## olivine-type NaSmGeO₄
HSE results
remark: 4f levels left out
calculated direct band gap: 5.51 eV
bandgap calculated with spin–orbit coupling (SOC): 5.35 eV

## trigonal cesium arsenic bromide in P-3m1
r2SCANh results
calculated direct band gap: 2.71 eV
bandgap calculated with spin–orbit coupling (SOC): 2.67 eV
calculated density: 4.25 g cm⁻³
ΔE vs. competing phases: -35 meV atom⁻¹

## B3 beryllium telluride
HSE results
calculated direct band gap: 4.48 eV
bandgap calculated with spin–orbit coupling (SOC): 2.35 eV
observed: smallest direct gap 4.1 eV (298 K), band gap 2.8 eV (zinc blende, 300 K, indirect, optical reflection)

## orthorhombic HfSnO₄ in Cmmm
r2SCANh results
calculated direct band gap: 4.01 eV
bandgap calculated with spin–orbit coupling (SOC): 4.02 eV
calculated density: 8.15 g cm⁻³
ΔE vs. competing phases: 27 meV atom⁻¹

## orthorhombic CuZn₃InS₅ in C222₁
HSE results
calculated direct band gap: 2.02 eV

## V4O7 in P-1
HSE results
calculated direct band gap: 2.16 eV
calculated density: 4.74 g cm⁻³
ΔE vs. competing phases: 3 meV atom⁻¹
observed: band gap 0.15 eV

## sulvanite Cu3NbSe4 in P-43m
HSE results
calculated direct band gap: 2.74 eV
bandgap calculated with spin–orbit coupling (SOC): 2.16 eV
observed: smallest direct gap 2.45 eV (powder, optical absorption), band gap 2.17 eV (powder, diffuse reflectance edge)

## rhombohedral ordered Mg₀.₅Hg₀.₅Te in R3m
HSE06+D3 results
calculated direct band gap: 1.15 eV
bandgap calculated with spin–orbit coupling (SOC): 0.86 eV
calculated density: 6.10 g cm⁻³
ΔE vs. competing phases: 44 meV atom⁻¹